We ran r²SCAN on Co5LuPt4 (space group I4/mmm) (remark: the magnetic order is undecided) and found that its net magnetic moment is 1.04 μB/atom. When MgS2Zr (space group P63/mmc) is calculated with HSE, the calculated band gap is 0.53 eV. When GaNbO4 (space group P-421m) is calculated with GW (G₀W₀@r2SCAN), the calculated band gap is 3.64 eV. We ran HSE on BrDy2IO2 (space group P4mm) (remark: 4f levels left out) and found that its calculated least direct gap is 4.71 eV. When Re3TaV2 (space group P4/mmm) (spin-restricted) is calculated with r²SCAN, the density is 15.92 g/cm³, the cohesive energy is 7.08 eV/atom and the states at Fermi level is 0.35 per eV per atom. When Cu4Pd4Pt3 (space group C2/m) is calculated with LDA, the centre of the filled Cu d states is -2.34 eV. We ran PBEsol, at 300 K with vibrations on Li2LuO4Y (space group P21/m) and found that its volume at 300 K with vibrations by PBEsol is 12.04 Å³ per atom. When Ca4Gd3I17 (space group P1) is calculated with r²SCAN, the volume is 47.5 Å³/atom. We ran derived from G0W0 with the Bethe-Salpeter equation (from r2SCAN) on CsGeH3 (space group P21/m) and found that its calculated mismatch between the optical gap and 3.9 eV is 0.18 eV. We ran r²SCAN on LiScZnP2 (space group P3m1) and found that its density is 3.55 g/cm³, its energy above competing phases is 54 meV/atom and its cohesive energy is 3.79 eV/atom. We ran r2SCAN+rVV10 on niobium oxytrichloride (space group P-421m) and found that its net magnetic moment is 0.00 μB/atom. When AgBiOI2 (space group P4/nmm) is calculated with r2SCAN+rVV10, the calculated band gap is 0.81 eV. We ran r²SCAN on CaGdGe2Zn2 (space group P-3m1) and found that its largest atomic moment is 7.15 μB, its magnetisation is 0.68 T, its size of the spin polarisation at Fermi level is 6 % and its lead of parallel spins over the best other order is 4.3 meV per magnetic atom. When Ni9Si4Th (space group I4/mcm) is calculated with r²SCAN, the volume is 12.2 Å³/atom. We ran r²SCAN on Ga2NiPt5 (space group I4/mmm) and found that its net magnetic moment is 0.16 μB/atom. When Al3La3Mn2O12 (space group R3) is calculated with r²SCAN (remark: the magnetic order is undecided), the largest atomic moment is 4.25 μB, the magnetisation is 0.11 T and the lead of parallel spins over the best other order is -22 meV per magnetic atom. When Co3Fe3O8 (space group R-3m) is calculated with r²SCAN, the calculated band gap is 0.00 eV. We ran r²SCAN on LaN3Np (space group Imma) and found that its density is 9.36 g/cm³, its energy above competing phases is 8 meV/atom and its cohesive energy is 6.08 eV/atom. We ran r2SCAN+rVV10 on AsFeRb (space group P4/nmm) and found that its net magnetic moment is 0.00 μB/atom. When Ba2Br2Cu5O6 (space group Imm2) is calculated with r2SCAN+rVV10, the density is 4.83 g/cm³, the energy above competing phases is 91 meV/atom and the cohesive energy is 4.37 eV/atom. We ran r²SCAN on FeGeKO4 (space group P63) and found that its largest atomic moment is 3.68 μB, its magnetisation is 0.00 T and its lead of parallel spins over the best other order is -19 meV per magnetic atom. We ran r²SCAN on BHfNbSn (space group P-6m2) and found that its shear modulus is 89 GPa and its Young's modulus is 221 GPa. When InLi2Pt (space group F-43m) is calculated with r²SCAN, the volume is 15.8 Å³/atom. We ran r2SCAN+U on Na2CrCl4 (space group P21/c) and found that its volume is 22.6 Å³/atom. Experiment gives it a volume of 22.69 Å³/atom (diffraction). We ran r²SCAN on Ba4Cu2InVO10 (space group Fmm2) and found that its density is 6.12 g/cm³, its energy above competing phases is 113 meV/atom and its cohesive energy is 5.13 eV/atom. When Ca3La3Sb4 (space group Pmc21) is calculated with r²SCAN, the formation energy is -1.20 eV/atom. We ran HSEsol on CsAlTeS (space group P-1) and found that its calculated least direct gap is 3.68 eV, its density is 3.65 g/cm³ and its energy above competing phases is 12 meV/atom. When AlCaInP2 (space group P63mc) is calculated with HSE, the calculated least direct gap is 1.95 eV. We ran r²SCAN on double perovskite Ca2FeO6Re and found that its volume is 11.4 Å³/atom. We ran HSE on AgAuBr4 (space group C2/c) and found that its calculated band gap is 1.23 eV. When BInMg2O5 (space group Pm) is calculated with r²SCAN, the bulk modulus is 149 GPa. We ran r²SCAN on CaF5Pu (space group P4/mmm) and found that its volume is 12.4 Å³/atom.